{"compound": "Ga4C3", "space_group": "R-3m, #166", "method": "r²SCAN", "calculated E_gap [eV]": 0.52}
{"compound": "Cu2MgSnS4", "space_group": "I-42m", "method": "r²SCAN", "calculated E_gap [eV]": 0.62, "measured": "band gap = 1.6 eV"}
{"compound": "Mg2CdZnSe4", "space_group": "Cm, #8", "system": "+1.6% equibiaxial strain in (001), other strain components zero", "method": "HSE", "calculated E_gap [eV]": 2.50}
{"compound": "Mg2YSi2", "space_group": "P4/mmm, #123", "method": "r2SCAN-L", "calculated E_gap [eV]": 0.00}
{"compound": "SnGeSeTe", "space_group": "R3m, #160", "system": "(0001) biaxial strain, ε = -1.5%", "method": "HISS", "calculated E_gap [eV]": 0.47}
{"compound": "MgZnCdSe2Te", "space_group": "Cm, #8", "method": "HISS", "calculated E_gap [eV]": 1.90}
{"compound": "coesite (SiO2)", "space_group": "C2/c", "method": "mBEEF", "calculated E_gap [eV]": 6.88, "measured": "SiO2 (amorphous): band gap = 9.1 eV"}
{"compound": "Ba2TiSnO6", "space_group": "Fm-3m", "method": "HSE", "calculated E_gap [eV]": 4.56}
{"compound": "ZrGaAl2", "space_group": "I4/mmm, #139", "method": "r²SCAN", "calculated E_gap [eV]": 0.00}
{"compound": "Mg2BrI3", "space_group": "Pm, #6", "system": "ε = +3% along [010], all other strain components zero", "method": "DD-r2SCANH", "calculated E_gap [eV]": 5.76}
{"compound": "Ta2CO", "space_group": "P-3m1, #164", "method": "HSEsol+SOC", "calculated E_gap [eV]": 0.00}
{"compound": "MgCd4Te5", "space_group": "I-4, #82", "method": "HSE", "calculated E_gap [eV]": 1.96}
{"compound": "NiAs-type MgTe", "space_group": "P63/mmc", "system": "+1.5% biaxial strain in the (0001) plane, other dimensions held", "method": "GW (G₀W₀@r2SCAN)", "calculated E_gap [eV]": 1.83, "measured": "unstrained MgTe (F-43m): band gap = 3.5 eV (quoted in the Experimental column of Table 1)"}
{"compound": "RbAgSnCl6", "space_group": "P312, #149", "method": "DSH", "calculated E_gap [eV]": 5.90}
{"compound": "ZrVC", "space_group": "C2/m", "system": "on the lattice of ZrTiC", "method": "DFT-LDA", "calculated E_gap [eV]": 0.00}
{"compound": "Pd5GeSi4", "space_group": "P4/mmm, #123", "system": "in the Ru5GeSi4 lattice", "method": "TM", "calculated E_gap [eV]": 0.00}
{"compound": "In4Al3P6As", "space_group": "Cm, #8", "method": "HISS+SOC", "calculated E_gap [eV]": 2.51}
{"compound": "InGa5BAs7", "space_group": "R3m, #160", "system": "uniaxial strain ε = -3% along [0001]", "method": "HSE", "calculated E_gap [eV]": 0.16}
{"compound": "AlBN2", "space_group": "R3m, #160", "system": "at 10 GPa", "method": "HSE", "calculated E_gap [eV]": 4.18}
{"compound": "Ag2CdSnSTe3", "space_group": "Cm, #8", "method": "vdW-DF2", "calculated E_gap [eV]": 0.00}
{"compound": "Si2SO3", "space_group": "C2, #5", "method": "HSE", "calculated E_gap [eV]": 6.15}
{"compound": "Fr2NaGaCl5F", "space_group": "I4mm, #107", "method": "HSE", "calculated E_gap [eV]": 4.47}
{"compound": "Hf2TaCu", "space_group": "P4/mmm, #123", "method": "optB88-vdW", "calculated E_gap [eV]": 0.00}
{"compound": "Pt5Ag3", "space_group": "Cmmm", "method": "MVS", "calculated E_gap [eV]": 0.00}